{"formula": "Y3Mg2Ga", "sg": "C2/m", "xc": "r2SCAN+SOC", "V/N [Å3/atom]": 25.6}
{"formula": "ordered Sr1.5Ca0.5AuP", "sg": "Cm", "xc": "r2SCAN", "V/N [Å3/atom]": 30.6}
{"formula": "ordered MgSn0.5Ge0.5O3", "sg": "C2/m", "xc": "vdW-DF2", "V/N [Å3/atom]": 10.9}
{"formula": "W4Ru3Ir", "sg": "Fmm2", "xc": "r2SCAN", "V/N [Å3/atom]": 14.8}
{"formula": "B35 FeGe", "xc": "SevenNet-0 (machine-learned potential)", "V/N [Å3/atom]": 14.4, "lab value": "FeGe (P213): volume = 12.89 Å³/atom (diffraction)"}
{"formula": "ZrCoGe", "sg": "Pnma", "xc": "r2SCAN", "V/N [Å3/atom]": 15.3}
{"formula": "LaSeS", "sg": "Cm", "xc": "HSE06", "V/N [Å3/atom]": 28.0}
{"formula": "Hf3ZrNi6", "sg": "Cm", "xc": "N12", "V/N [Å3/atom]": 14.7}
{"formula": "Rb3CrF6", "sg": "Fm-3m", "xc": "r2SCAN", "V/N [Å3/atom]": 18.4}
{"formula": "Pd5Au", "sg": "C2/m", "xc": "r2SCAN+SOC", "V/N [Å3/atom]": 15.3}
{"formula": "VW4Si10", "sg": "Fmmm", "xc": "PBEsol", "V/N [Å3/atom]": 13.2}
{"formula": "Sc4InSnC2", "sg": "P-6m2", "xc": "PBEsol", "V/N [Å3/atom]": 17.9}
{"formula": "ordered Ga0.4Al0.6N", "sg": "Imm2", "xc": "PBEsol", "V/N [Å3/atom]": 10.8}
{"formula": "Al4NPAs2", "sg": "I-42m", "xc": "HSE06", "V/N [Å3/atom]": 18.3}
{"formula": "ordered CdS0.4Se0.6", "sg": "I-4m2", "xc": "PBEsol", "V/N [Å3/atom]": 26.7}
{"formula": "Ag4AuSn", "sg": "C2/m", "xc": "r2SCAN", "V/N [Å3/atom]": 18.3}